Crystal  Symmetry  Case  Theory  Remark  Result  experiment
titanium vanadium silicide TiVSi4  Amm2, no. 38  -  MS2  doubtful: it includes the strain energy of another functional's geometry  formation energy per atom -0.29 eV atom⁻¹  -
MgCu2S2Se  P3m1  at 2 GPa  DFT (LDA)  -  density of states at the Fermi energy 0.669 states/eV per atom  -
copper aluminum chloride CuAlCl4  P-42c, no. 112  -  PET-OMat-S (machine-learned potential)  -  volume 26.3 Å³ per atom  CuAlCl4 (Pna21): volume 25.06 Å³/atom (293 K, diffraction)
In3GaSbBi3  Pmm2, no. 25  uniaxial [100] strain of -1%  PET-OMat-S (machine-learned potential)  -  volume 29.8 Å³ per atom  -
strontium titanium niobium oxide Sr2TiNbO6  P4/mmm, no. 123  -  MACE-MPA-0 (machine-learned potential)  -  arithmetic mean of the Voigt and Reuss shear moduli 90.18 GPa; VRH-averaged elastic modulus E 230.5 GPa; ν_VRH 0.278; aggregate compressional wave velocity V_P 7.461 km/s; polycrystalline shear wave velocity 4.138 km/s; θ_D from elastic constants 583.8 K  -
lanthanum niobium oxide LaNbO4  P-4m2, no. 115  -  rSCAN  doubtful: it includes the strain energy of another functional's geometry  formation energy per atom -3.06 eV atom⁻¹  -
δ-WN  P-6m2  on the lattice of WC  PET-OMat-S (machine-learned potential)  -  B_0 332 GPa  unstrained WN (P-6m2): bulk modulus 383 GPa
Ni-Ag-Sn compound Ni3Ag3Sn2  P-4m2, no. 115  biaxial ε_∥ = -2%, (110) plane  DFT-PBE  -  calculated band-gap energy 0.00 eV  -
magnesium cobalt zinc oxide MgCo3Zn4O8  P3m1, no. 156  -  PBE+U  -  formation energy per atom -1.75 eV atom⁻¹  -
ordered ZrGe0.5Si0.5O4  P-4m2, no. 115  biaxial ε_∥ = +3%, (100) plane  DFT-PBEsol  -  E(ε) − E(0) 14.34 meV/atom; average in-plane stress (tensile positive) 3.337 GPa  -
PbSi2CGe2  P3m1  -  DFT (LDA)  -  DOS within ~0.2 eV of E_F 0.280 states/eV per atom  -
ordered Cd0.8Zn0.2Se0.8Te0.2  R3m, no. 160  -  PBE+D3  doubtful: it includes the strain energy of another functional's geometry  formation energy per atom -0.54 eV atom⁻¹  -